Compound	Space group	Case	Functional	Remark	Result	expt.
HfN2Ti2Zr	Pm	(1,1) superlattice	revPBE	-	D(E) averaged from about 0.4 eV below to about 0.4 eV above EF 0.517 states/eV per atom	-
HfN4Ta2Ti	P2/m	-	DFT-PBE	-	D(E) averaged from about 0.4 eV below to about 0.4 eV above EF 0.401 states/eV per atom	-
Bi2GeTe4	-	atomically thin sheet	HSE06@PBE	-	E_vac − E_VBM 5.40 eV	-
B2FeNi	Pmc21	-	DFT-PBE	-	D(E) averaged from about 0.4 eV below to about 0.4 eV above EF 0.410 states/eV per atom	-
4H-Ag	-	-	WC	-	calculated E_gap 0.00 eV	Ag (Fm-3m): band gap = 0 eV (a metal, no gap)
PtS2	-	atomically thin sheet, bilayer, 180° twist, S on top of S	PBE+D3(BJ)	-	calculated Eg (direct) 1.514 eV	-
Hf2Li4TaV	Pmm2	(2,2) superlattice	DFT-PBE	-	D(E) averaged from about 0.4 eV below to about 0.4 eV above EF 0.788 states/eV per atom	-
HfO3Pb	P4mm	-	DFT-PBEsol	-	volume 14.0 A^3/atom	HfO3Pb (Pbam): volume = 14.10 Å³/atom (100 K, diffraction)
tetrataenite (FeNi)	-	-	LDA (VWN)	-	D(E) averaged from about 0.4 eV below to about 0.4 eV above EF 0.886 states/eV per atom; DOS spin polarization near EF -32.51 %; maximum atom-resolved spin moment 2.578 Bohr magnetons	Fe0.5Ni0.5 (alloy, Fm-3m): ordered moment = 2.54 μB (single crystal, for Fe, 300 K, disordered, neutron scattering)
LiNaSb2Se4	Pmm2	(1,1) superlattice	revTPSS	doubtful: the gap is so narrow that the bands may be inverted	electron effective mass m* 0.05 m₀	-
AlB2-type B2Ta	-	-	LAK	-	D(E) averaged from about 0.4 eV below to about 0.4 eV above EF 0.329 states/eV per atom	-
WTe2	-	sheet	HSE06@PBE	-	calculated Eg (direct) 1.534 eV	-
CoNiSi4	P4/nmm	(2,2) superlattice	DFT (LDA)	-	D(E) averaged from about 0.4 eV below to about 0.4 eV above EF 0.194 states/eV per atom	-
I2Mg	-	atomically thin sheet, bilayer, 180° twist, I on top of I	r²SCAN+D3(BJ)	-	calculated E_gap 4.15 eV	-
MoS2	-	sheet, two layers, turned 180°, S over a hollow	PBE+D3(BJ)	-	CBM depth below vacuum 4.18 eV	-
BrClN2Th2	P4mm	(1,1) superlattice	PET-MAD-S 1.6 (machine-learned potential)	-	volume 20.6 A^3/atom	-
AgInNi2	P4/mmm	-	DFT-PBEsol	-	D(E) averaged from about 0.4 eV below to about 0.4 eV above EF 0.538 states/eV per atom	-
PtSe2	-	atomically thin sheet, parallel-stacked bilayer, Se on top of Se	PBE+D3(BJ)	-	bilayer binding energy 0.291 J m⁻²	-
CoRh	P4/mmm	(1,1) superlattice	DFT-PBE	-	net magnetization 1.04 μB/atom	-
SSb2SeTe	-	atomically thin sheet, parallel bilayer, Te-on-Sb stacking	HSE03	-	calculated E_gap 0.39 eV	-
MoSe2	-	atomically thin sheet	DFT-r2SCAN	doubtful: it includes the strain energy of another functional's geometry	E_form -0.74 eV atom⁻¹	-
HfSeTe3Zr	P3m1	(1,1) superlattice	DFT-r2SCAN	-	calculated E_gap 0.00 eV	-
GePt2Si	Pmn21	-	MACE-MPA-0 (machine-learned potential)	-	incompressibility 171 GPa	-
otavite (CdCO3)	R-3c	-	MACE-MPA-0 (machine-learned potential)	-	E_form -1.52 eV atom⁻¹	formation enthalpy = -750.6 kJ/mol, or -1.556 eV/atom (otavite, 298 K)